Simulation summary

compound; symmetry; case; method; remark; result; measured
Zr5Ti3N8; P2/m, No. 10; neutral titanium-on-zirconium antisite (TiZr) (site 3 of 3), 32-atom cell; BEEF-vdW; -; electronic density of states near the Fermi level (within about 0.4 eV) 0.410 states/eV per atom; -
Hg5ZnS3Se3; P3m1, No. 156; phosphorus on the selenium site (PSe) (site 1 of 3), 1 in 9; GAM; -; substitution energy E_sub 1.47 eV; -
(010)-oriented Ag2HgGeSSe3 surface; Cm, No. 8; 12.4 Å film; hybrid DFT (HSE06); -; E_surf 0.27 J/m2; -
Sc3Ru2Pt; P-3m1, No. 164; silver on the platinum site (AgPt), 1 in 6; BEEF-vdW; -; electronic density of states near the Fermi level (within about 0.4 eV) 0.436 states/eV per atom; -
Sc5Ni4Zn; P4/mmm; (110) surface, 8.9 Å film; hybrid DFT (HSE06); -; electronic density of states near the Fermi level (within about 0.2 eV) 0.534 states/eV per atom; -
TaMoS2Te2; Pm, No. 6; neutral interstitial molybdenum (Mo_i), 24-atom cell, from the pure elements; r2SCAN+rVV10; doubtful: the cells may differ in a second way, such as a distortion that only some of them made, so their differences needn't come from the stated change; defect formation energy 1.31 eV; -
Zr5CN4; Immm, No. 71; neutral zirconium vacancy defect (VZr) (site 1 of 3), 30-atom cell, from the pure elements; MACE-MPA-0 (machine-learned potential); -; defect formation energy 3.38 eV; -
RbScHgF6; P312, No. 149; -; DFT-PBEsol; -; "theoretical widest gap in the density of states around EF 3.391 eV; theoretical occupied-unoccupied gap 3.391 eV"; -
Mg3Cd3S4Te2; Pm, No. 6; -; hybrid DFT (HSE06); -; "theoretical widest gap in the density of states around EF 1.829 eV; theoretical occupied-unoccupied gap 1.829 eV"; -
(111)-oriented Hf6In2S surface; Fm-3m, No. 225; 15.8 Å film; HISS; doubtful: it includes the strain energy of another functional's geometry; E_surf 2.15 J/m2; -
cesium copper tribromide (CsCuBr3); I4/mmm, No. 139; neutral bromine vacancy defect (VBr) (site 2 of 2), 30-atom cell; hybrid DFT (HSE06); -; "theoretical widest gap in the density of states around EF 1.938 eV; theoretical occupied-unoccupied gap 0.294 eV; total spin magnetic moment of the cell 1 Bohr magnetons; largest single-site spin moment (m_max) 0.503 Bohr magnetons"; undoped CsCuBr3 (orthorhombic, face-sharing octahedral dimers, C2221): band gap = 1.8 eV (powder, 300 K, diffuse reflectance UV-Vis)
Ga3NP2; R3, No. 146; arsenic on the phosphorus site (AsP) (site 2 of 2), 1 in 8; DFT (r2SCAN); -; "cell length a 6.289 Å; cell length c 17.97 Å; mean dopant-site bond length (CN = 4) 2.442 Å; lattice volume change on a per-atom basis 0.874 %"; -
orthorhombic tungsten diphosphide; -; gold on the tungsten site (AuW), 1 in 12; DFT (r2SCAN); -; substitution energy E_sub 3.56 eV; -
(110)-oriented Ni5As surface; C2/m, No. 12; 4.1 Å film; hybrid DFT (HSE06); doubtful: it includes the strain energy of another functional's geometry; E_surf 1.68 J/m2; -
(100)-oriented YScInN3 surface; P4/nmm, No. 129; 9.9 Å film; HISS; doubtful: it includes the strain energy of another functional's geometry; E_surf 2.26 J/m2; -
CsScS2; P63/mmc; (11-20) surface, 3.8 Å film; PET-OMAD-S (machine-learned potential); -; E_surf 0.27 J/m2; -
SrCuTeO6; P312; neutral Sr interstitial, 27-atom cell; DFT-PBEsol; -; "electronic density of states near the Fermi level (within about 0.4 eV) 0.238 states/eV per atom; spin polarisation in the vicinity of the Fermi level 40.86 %; total spin magnetic moment of the cell 4.999 Bohr magnetons; largest single-site spin moment (m_max) 0.877 Bohr magnetons"; -
Mg2Hf3TiO10; Cm, No. 8; -; DFT (r2SCAN); doubtful; CBM effective mass 5.73 m0; -
barium iridate (BaIrO3); P6_3mc, No. 186; (10-10) facet, 9.9 Å film; HISS; doubtful; EA 3.98 eV; -
In4P3As; -; (11-20) surface slab, about 10 Å thick ({110} on the underlying cubic axes); HSEsol; -; valence band maximum below the vacuum level 5.53 eV; -
(001)-oriented Sr3SiO surface; Pnma, No. 62; 14.1 Å film; mBEEF; doubtful: it includes the strain energy of another functional's geometry; E_surf 0.58 J/m2; -
Nb2AgF12; P-1, No. 2; -; r2SCAN+D3(BJ); -; formation energy from the elements -2.91 eV per atom; -
Mg3Y3IrAgCu; P3, No. 143; neutral carbon interstitial (C_i), 27-atom cell, from the pure elements; optB88-vdW; doubtful: it includes the strain energy of another functional's geometry; defect formation energy 0.35 eV; -
Rh; R-3m; (0001) surface, 6.5 Å film; MEAM (force field); -; E_surf 2.52 J/m2; -
Sr2RhH5; I4mm, No. 107; -; mTASK; -; theoretical band gap Eg 1.68 eV; -
TiPtS2Se2; Pm, No. 6; neutral selenium-on-platinum antisite (SePt), 24-atom cell, from the pure elements; r2SCAN+rVV10; -; defect formation energy 2.10 eV; -
bismuth dioxide (BiO2); C2/c, No. 15; (001) facet, 14.6 Å film; PBEsol+D3(BJ); -; work function Φ 6.29 eV; -
(110)-oriented Rh5Pt3 surface; P4/mmm, No. 123; 3.8 Å film; DFT-PBEsol; -; work function Φ 5.66 eV; -
Mg4Te3S; Amm2, No. 38; -; LDA (VWN); doubtful: it includes the strain energy of another functional's geometry; enthalpy of mixing ΔH_mix from the P42/mnm end members MgTe and MgS 31.45 meV per atom; -
β-molybdenum diboride; R-3m, No. 166; zirconium on the molybdenum site (ZrMo), 1 in 8; DFT (LDA); -; electronic density of states near the Fermi level (within about 0.4 eV) 0.276 states/eV per atom; -
HfTi4N4; I4/m; Pb substituting for Ti, 1 in 16; DFT-PBEsol; -; electronic density of states near the Fermi level (within about 0.4 eV) 0.465 states/eV per atom; -
(110)-oriented RbBaHgBi surface; F-43m, No. 216; 8.9 Å film; DFT (r2SCAN); -; valence band maximum below the vacuum level 2.92 eV; -